compound & space group & method & atomic volume [Å³/atom] & observed \\
\hline
HfZrGe$_2$O$_8$ & I$\bar{4}$m2, no. 119 & MACE-MPA-0+D3(BJ) (machine-learned potential) & 11.9 & - \\
LuZr & Cm, no. 8 & PET-OMat-S (machine-learned potential) & 25.9 & - \\
Co4SbAs3S4 & R3 & PBEsol & 14.4 & - \\
Co$_3$IrGa$_{12}$ & Amm2, no. 38 & PBEsol & 15.8 & - \\
ScSbSe$_2$Te & R3m, no. 160 & PBE+D3(BJ) & 26.2 & - \\
SnSi$_3$CGe$_3$ & Cm, no. 8 & PET-OMAD-S (machine-learned potential) & 19.3 & - \\
Ag2ReTcO8 & I-4 & PBE & 14.8 & - \\
NiAs-type VP & P63/mmc & PBEsol & 13.0 & volume = 13.62 Å³/atom (diffraction) \\
beta-Si$_3$N$_4$ & - & non-SCC DFTB (tight binding) & 10.5 & volume = 10.42 Å³/atom (diffraction) \\
SiSn & Cm, no. 8 & PET-MAD-S 1.6 (machine-learned potential) & 26.9 & - \\
r-BN & - & LDA & 8.6 & BN (F-43m): volume = 5.91 Å³/atom (diffraction) \\
BaTeO$_3$ & P2$_1$/m, no. 11 & PBEsol & 18.1 & volume = 18.76 Å³/atom (diffraction) \\
In$_2$Te$_5$ & I4/m, no. 87 & SevenNet-l3i5 (machine-learned potential) & 37.5 & In2Te5 (C2/c): volume = 35.19 Å³/atom (diffraction) \\
MgZn5O6 & C2 & rigid-ion Morse (force field) & 11.7 & - \\
Rb2Sn2O3 & R-3m & MACE-MPA-0 (machine-learned potential) & 25.4 & volume = 23.07 Å³/atom (diffraction) \\
monoclinic Cu$_2$SnS$_3$ & - & MACE-MPA-0 (machine-learned potential) & 20.4 & volume = 20.06 Å³/atom (293 K, diffraction) \\
Ti3GeO8 & P2 & PET-MAD-S 1.6 (machine-learned potential) & 9.9 & - \\
InAlCO & P3m1, no. 156 & PBEsol & 13.7 & - \\
W$_2$S$_3$Se & C2/m, no. 12 & CHGNet 0.3.0+D3(BJ) (machine-learned potential) & 18.2 & - \\
MgAs$_2$O$_6$ & C2/m, no. 12 & PBEsol & 12.4 & - \\
LiScTe$_4$ & P2$_1$/c, no. 14 & PET-OMAD-S (machine-learned potential) & 27.9 & - \\
AgP$_2$ & P2$_1$/c, no. 14 & PBE+D3 & 18.9 & volume = 18.76 Å³/atom (diffraction) \\
rock-salt RbH & Fm$\bar{3}$m, no. 225 & PBEsol & 26.0 & volume = 27.35 Å³/atom (298 K, diffraction) \\
La$_2$S$_3$ & Pnma, no. 62 & MACE-MPA-0 (machine-learned potential) & 25.1 & volume = 25.78 Å³/atom (diffraction) \\